DFT results

crystal & space group & functional & result & experimental value \\
\hline
Sc12TiIn3 & P4/mmm & r²SCAN & site-resolved magnetic moment (Ti) -1.16 μ_B & - \\
NiPt & C2/m & r²SCAN & site-resolved magnetic moment (Ni) 0.95 μ_B; site-resolved magnetic moment (Pt) 0.39 μ_B & Ni0.5Pt0.5 (alloy, Fm-3m): ordered moment 0.28 μB (for Ni, magnetic diffuse neutron scattering), ordered moment 0.17 μB (for Pt, magnetic diffuse neutron scattering) \\
K2ScTiAs2O & Immm & r²SCAN & site-resolved magnetic moment (Sc) 0.05 μ_B; site-resolved magnetic moment (Ti) 0.61 μ_B; site-resolved magnetic moment (As) -0.04 μ_B & - \\
Li2NpBr6 & P-31m & r2SCAN+rVV10 & site-resolved magnetic moment (Np) 2.96 μ_B & - \\
Ni3Rh3Zn & R-3 & r²SCAN & site-resolved magnetic moment (Ni) 0.87 μ_B; site-resolved magnetic moment (Rh) 0.67 μ_B & - \\
Hf2MnZn & P4/mmm & r²SCAN & site-resolved magnetic moment (Hf) -0.38 μ_B; site-resolved magnetic moment (Mn) 3.20 μ_B; site-resolved magnetic moment (Zn) -0.04 μ_B & - \\
Ca4InN & Cmcm & r2SCAN+rVV10 & site-resolved magnetic moment (In) -0.12 μ_B & - \\
Sc2ZrCo5B2 & P4/mbm & r²SCAN & site-resolved magnetic moment (Sc) -0.03 μ_B & - \\
Li3In3RhO8 & R-3m & r²SCAN & site-resolved magnetic moment (Rh) 0.58 μ_B & - \\
CoZn7 & Fm-3m & r²SCAN & site-resolved magnetic moment (Co) 1.30 μ_B & - \\
Tl3Bi2CrTe6 & C2/m & r2SCAN+rVV10 & site-resolved magnetic moment (Bi) 0.03 μ_B; site-resolved magnetic moment (Cr) 3.23 μ_B & - \\
Cs2InCmI6 & Fm-3m & r2SCAN+rVV10 & Cm local moment mCm 6.80 μ_B & - \\
Rb4KF6 & R-3c & r²SCAN & site-resolved magnetic moment (F) 0.17 μ_B & - \\
CoNi5 & P4/mmm & r²SCAN & site-resolved magnetic moment (Co) 2.00 μ_B & - \\
FeNi6Rh & P-6m2 & r²SCAN & site-resolved magnetic moment (Fe) 3.23 μ_B; site-resolved magnetic moment (Rh) 0.91 μ_B & - \\
Sr3CoIrO6 & C2/c & r2SCAN+U & site-resolved magnetic moment (Co) 2.61 μ_B; site-resolved magnetic moment (Ir) 0.47 μ_B & Sr3CoIrO6 (R-3c): ordered moment 3.6 μB (for Co, 4 K, neutron powder diffraction), ordered moment 0.6 μB (for Ir, 4 K, neutron powder diffraction) \\